* tetragonal AlGa$_{2}$Ir$_{3}$ (space group P4/mmm): DFT (r2SCAN) density of states within about 0.2 eV of the Fermi level 0.349 states/eV per atom
* Hf3GaN (space group Cmcm), neutral H interstitial, 30-atom cell: DFT (r2SCAN) largest shift of a host atom 0.044 Å
* monoclinic Y2O3 (space group C2/m): r2SCAN+rVV10 volume 13.6 Å³/atom [lab value: Y2O3 (Ia-3): volume = 14.89 Å³/atom (diffraction)]
* tetragonal Cu$_{2}$CaP$_{2}$ (space group P4/nmm), neutral Ca-on-Cu antisite ($\mathrm{Ca_{Cu}}$) (5-fold site), 30 atoms per supercell: DFT-PBEsol density of states within about 0.4 eV of the Fermi level 0.238 states/eV per atom
* hexagonal Pb$_{7}$F$_{12}$Cl$_{2}$ (space group P$\bar{6}$): DD-RSH-CAM calculated widest gap near the Fermi level 6.622 eV, calculated gap between filled and empty levels 6.622 eV
* TiNiAl2 (space group P3m1), (11-20) surface, 8.4 Å film: BEEF-vdW density of states within about 0.2 eV of the Fermi level 0.786 states/eV per atom
* (0 1 0) monoclinic Zn$_{2}$HgCdTe$_{4}$ surface (space group Cm), 6.6 Å thick film: PET-OMat-S (machine-learned potential) surface energy 0.15 J/m2
* PbBa$_{4}$At$_{4}$, slab cut parallel to the (001) plane, ca. 11 Å thick, in the ordered crystal's own setting: DFT-PBEsol electron affinity 2.91 eV
* (1 0 1) tetragonal triuranium silicide surface, 9.7 Å thick film: DFT-PBEsol surface energy 1.93 J/m2
* orthorhombic CuYSrSeTe$_{2}$ (space group Cmcm), I replacing Te ($\mathrm{I_{Te}}$), 1/12 substitution: DFT (r2SCAN) lattice constant a 4.274 Å, lattice constant b 14.43 Å, lattice constant c 10.80 Å, mean distance from the doped site to its nearest neighbour 3.065 Å, change in volume per atom 0.106 %
* (1 1 0) tetragonal Sn$_{2}$PbSSe$_{2}$ surface (space group I4/mmm), 5.9 Å thick film: DFT-PBEsol ionization potential 4.08 eV
* InAg3Ga4S8 (space group P4/m): DFT-PBEsol reflectance at 589 nm 31.54 %, refractive index at 589 nm 3.451, extinction coefficient at 589 nm 0.595, refractive index at 193 nm 1.983, extinction coefficient at 193 nm 1.943